Simulation summary

Q: What does DFT-PBEsol give for InGa2NSb2 in I-4m2?
A: The calculated density is 6.079 g/cm^3, the ⟨dNN⟩ is 2.405 angstrom, the length of lattice vector a is 3.938 angstrom, the length of lattice vector c is 18.03 angstrom and the average N-site bond length (4 nearest neighbors) is 2.138 angstrom.

Task: estimate the DFT-PBEsol result for InGaSc₂N₄ in P3m1 (P3m1 atomic arrangement with 30% mixed pairs).
Answer: calculated density 4.996 g/cm^3, ⟨dNN⟩ 2.043 angstrom, length of lattice vector a 3.444 angstrom and length of lattice vector c 21.39 angstrom

Q: What does DFT (LDA) give for NbTaSi₄ in Pmma?
A: The calculated density is 7.332 g/cm^3, the ⟨dNN⟩ is 2.500 angstrom, the length of lattice vector a is 3.541 angstrom, the lattice parameter b is 3.513 angstrom, the length of lattice vector c is 14.06 angstrom and the average Nb-site bond length (10 nearest neighbors) is 2.685 angstrom.

Experimentally, MnTiO3 (R-3) has a density of 4.55 g/cm³.
Task: estimate the DFT-PBEsol result for MnTiO₃ in Imma (remark: not the ground state).
Answer: calculated density 4.823 g/cm^3, ⟨dNN⟩ 1.970 angstrom, length of lattice vector a 5.457 angstrom, lattice parameter b 7.435 angstrom, length of lattice vector c 5.118 angstrom and average Mn-site bond length (5 nearest neighbors) 2.157 angstrom

Q: What does DFT-PBE give for CoPtAl₂ in P4/mmm?
A: The calculated density is 9.651 g/cm^3, the ⟨dNN⟩ is 2.601 angstrom, the length of lattice vector a is 3.974 angstrom, the length of lattice vector c is 3.356 angstrom and the average Pt-site bond length (8 nearest neighbors) is 2.601 angstrom.

Task: estimate the PBE+D3(BJ) result for SnZr₂MoS₈ in P3m1.
Answer: calculated density 4.386 g/cm^3, ⟨dNN⟩ 2.525 angstrom, length of lattice vector a 3.544 angstrom, length of lattice vector c 22.75 angstrom and average Zr-site bond length (6 nearest neighbors) 2.539 angstrom

When In2O3 (Pbcn) is measured, a = 7.929, b = 5.482, c = 5.59 Å (powder, on the paper's own axes). When In2O3 (Ia-3) is measured, the density is 7.2 g/cm³.
Q: What does DFT (r2SCAN) give for Rh2O3(II)-type In₂O₃?
A: The calculated density is 7.471 g/cm^3, the ⟨dNN⟩ is 2.142 angstrom, the length of lattice vector a is 7.975 angstrom, the lattice parameter b is 5.516 angstrom, the length of lattice vector c is 5.611 angstrom and the minimum nearest-neighbour distance for In is 2.135 angstrom.

Q: What does DFT-PBE give for Sr₂AgAuSb₂ in P6̄m2?
A: The calculated density is 6.913 g/cm^3, the ⟨dNN⟩ is 3.013 angstrom, the length of lattice vector a is 4.778 angstrom, the length of lattice vector c is 8.789 angstrom and the average Sb-site bond length (3 nearest neighbors) is 2.759 angstrom.

Q: What does DFT-PBE give for InBPAs in P3m1?
A: The calculated density is 5.173 g/cm^3, the ⟨dNN⟩ is 2.186 angstrom, the length of lattice vector a is 3.192 angstrom and the average B-site bond length (4 nearest neighbors) is 1.982 angstrom.

Task: estimate the DFT (r2SCAN) result for Cu₅FBr₄ in I4/mmm (3 GPa).
Answer: calculated density 6.107 g/cm^3 and volumetric change -5.462 %

Task: estimate the rev-vdW-DF2 result for TaSi4C3Ge2 in R3m.
Answer: calculated density 5.643 g/cm^3, ⟨dNN⟩ 2.098 angstrom, length of lattice vector a 3.040 angstrom, length of lattice vector c 52.35 angstrom and first-shell ⟨d⟩ at the Ta site 2.109 angstrom

Task: estimate the DFT-PBEsol result for Na2SbNbO6 in P4/mmm.
Answer: calculated density 4.859 g/cm^3, ⟨dNN⟩ 2.129 angstrom, length of lattice vector a 3.942 angstrom, length of lattice vector c 7.845 angstrom and average Na-site bond length (12 nearest neighbors) 2.783 angstrom

Q: What does DFT (r2SCAN) give for VW₂Si₆ in C2/m?
A: The calculated density is 8.247 g/cm^3, the ⟨dNN⟩ is 2.566 angstrom, the length of lattice vector a is 8.412 angstrom, the lattice parameter b is 3.185 angstrom, the length of lattice vector c is 9.530 angstrom and the β angle of the conventional unit cell is 112.2 degrees.

Task: estimate the DFT-PBE result for NiMn in P6̄m2 (remark: doubtful).
Answer: calculated density 8.787 g/cm^3, ⟨dNN⟩ 2.470 angstrom, length of lattice vector a 2.470 angstrom, length of lattice vector c 4.065 angstrom and average Mn-site bond length (12 nearest neighbors) 2.476 angstrom

Task: estimate the DFT-PBEsol result for PbZr₃O₄F₆ in Fm3̄m (ε_biax = -1.5% in the (001) plane).
Answer: calculated density 6.854 g/cm^3, ⟨dNN⟩ 2.163 angstrom, minimum first-shell coordination distance d_min of Pb 2.511 angstrom, d_max from Pb to its first coordination shell 2.511 angstrom and out-of-plane strain ε⊥ for the (001) orientation 1.582 %

As measured, NaSbTe2 (cubic, Fm-3m) has a density of 5.24 g/cm³ (X-ray density, metastable, quenched).
Q: What does DFT-PBEsol give for NaSbTe₂ in P4/mmm?
A: The calculated density is 5.669 g/cm^3, the ⟨dNN⟩ is 3.052 angstrom, the length of lattice vector a is 4.381 angstrom, the length of lattice vector c is 6.103 angstrom and the minimum nearest-neighbour distance for Na is 3.052 angstrom.